With PBE+D3(BJ), we obtain for trigonal HfSeS [No. 164] (-3% equibiaxial strain in (0001)) a volume of 22 Å³ per atom.
As measured, unstrained InSb (F-43m) has a volume of 33.85 Å³/atom (diffraction). With PET-OMAD-S+D3(BJ) (machine-learned potential), we obtain for wurtzite InSb [No. 186] (-1% equibiaxial strain in (0001)) a volume of 33 Å³ per atom.
Calculations on cubic Sb₂Os₂O₇ [No. 227] with GGA-PBEsol yield a volume of 12 Å³ per atom.
Calculations on trigonal ordered MoS₀.₅Se₁.₅ [No. 156] with optB86b-vdW yield a volume of 20 Å³ per atom.